{"formula": "monoclinic YBiS2Se", "sg": "P2/m, monoclinic", "xc": "HISS+SOC", "calculated band gap [eV]": 1.69}
{"formula": "tetragonal CaZnSi", "sg": "P4/nmm, tetragonal", "xc": "r2SCAN meta-GGA", "resistivity from phonons at 300 K (in the basal plane) [μΩ cm]": 29.49, "electron-phonon coupling constant λ": 0.188, "electrons' mean free path at 300 K [nm]": 14.42}
{"formula": "cubic ZrCuZn2", "sg": "F-43m, cubic", "xc": "DFT (PBEsol)", "elastic Debye temperature [K]": 315.6}
{"formula": "trigonal Sc2Cu2GeSn", "sg": "P3m1, trigonal", "xc": "DFT (PBEsol)", "remark": "doubtful", "Drude plasma energy (mean over directions) [eV]": 2.136, "Drude plasma energy (along c) [eV]": 1.458, "resistivity times mean free path, ρλ (along c) [10⁻¹⁶ Ω m²]": 91.20}
{"formula": "CrB-type vanadium monoboride", "sg": "Cmcm, orthorhombic", "case": "-0.8% uniaxial strain along [010]", "measured": "unstrained VB (Cmcm): volume = 9.43 Å³/atom (diffraction)", "xc": "PET-OMAD-S (machine-learned potential)", "volume [Å³/atom]": 8.8}
{"formula": "LuRh2PtB", "sg": "P4/mmm", "xc": "r2SCAN meta-GGA", "density [g/cm³]": 13.39, "mean distance to the nearest neighbour [Å]": 2.259, "lattice constant a [Å]": 4.179, "lattice constant c [Å]": 4.167, "mean distance from the Lu site to its 12 nearest neighbours [Å]": 2.952}
{"formula": "monoclinic Sr2Si2As3P", "sg": "C2, monoclinic", "xc": "r2SCAN meta-GGA", "static dielectric constant": 16.7}
{"formula": "cubic Zr3SnH", "sg": "Pm-3m, cubic", "case": "on the lattice of Ti3SnH", "xc": "BEEF-vdW", "density of states within about 0.2 eV of the Fermi level [states/eV per atom]": 0.971}
{"formula": "monoclinic SnHfV2S8", "sg": "P2/m, monoclinic", "case": "on the lattice of SnHfNb2S8", "xc": "HSE03", "magnetic moment [μB/atom]": 0.17}
{"formula": "tetragonal AgSc2AsSe2", "sg": "I-4m2, tetragonal", "xc": "PET-OMAD-S (machine-learned potential)", "bulk modulus [GPa]": 57}
{"formula": "tetragonal indium antimonate (InSbO4)", "sg": "I41/amd, tetragonal", "case": "on the lattice of InPO4", "xc": "DFT (PBEsol)", "remark": "doubtful: two programs disagree under PBEsol", "calculated band gap [eV]": 1.83}
{"formula": "trigonal VInSbF6", "sg": "P3, trigonal", "xc": "DFT-LDA", "remark": "doubtful", "hole mass (harmonic mean over directions) [m_e]": 5.947}
{"formula": "monoclinic Ti2RuSi2", "sg": "C2/m, monoclinic", "xc": "r2SCAN meta-GGA", "remark": "doubtful: the average over energy may be far from the value at the Fermi level itself, and can even change the other way", "density of states within about 0.4 eV of the Fermi level [states/eV per atom]": 0.664}
{"formula": "ZrGeO4", "sg": "C2/m", "xc": "TM", "calculated band gap [eV]": 3.98}
{"formula": "hexagonal CSi3", "sg": "P-6m2, hexagonal", "xc": "r2SCAN meta-GGA", "volume [Å³/atom]": 14.8}
{"formula": "cubic Na4Br3F", "sg": "Pm-3m, cubic", "xc": "PET-MAD-S 1.6 (machine-learned potential)", "bulk modulus [GPa]": 25}
{"formula": "Ga2AlBi3", "sg": "Pmm2", "case": "on the lattice of Ga2AlSb3", "xc": "HSE06 hybrid DFT", "calculated band gap [eV]": 0.00}
{"formula": "monoclinic CdHg3O4", "sg": "Pm, monoclinic", "case": "+1% biaxial strain in the (010) plane", "xc": "optB86b-vdW", "energy relative to the unstrained cell [meV/atom]": 1.116, "mean in-plane stress, positive in tension [GPa]": 1.236}
{"formula": "AgLa2Y", "sg": "I-4m2", "case": "on the lattice of MgLa2Y", "xc": "HISS", "calculated band gap [eV]": 0.00}
{"formula": "triclinic WSeCl4", "sg": "P-1, triclinic", "case": "on the lattice of WSCl4", "xc": "DD-r2SCANH", "calculated smallest direct gap [eV]": 2.972}
{"formula": "tetragonal zircon bismuth orthovanadate", "xc": "HISS", "calculated smallest direct gap [eV]": 4.235}
{"formula": "monoclinic AcLaTl2S4", "sg": "P2/m, monoclinic", "xc": "MACE-MPA-0 (machine-learned potential)", "elastic Debye temperature [K]": 186.4}
{"formula": "cubic Ba2ScRuO6", "sg": "Fm-3m, cubic", "xc": "HSEsol", "remark": "not the ground state; without LO-TO splitting", "highest zone-center phonon [cm-1]": 804}
{"formula": "tetragonal CdZnSi2As4", "sg": "I-4, tetragonal", "case": "-1% biaxial strain in the (100) plane", "xc": "PBE0", "remark": "without LO-TO splitting", "highest zone-center phonon [cm-1]": 409}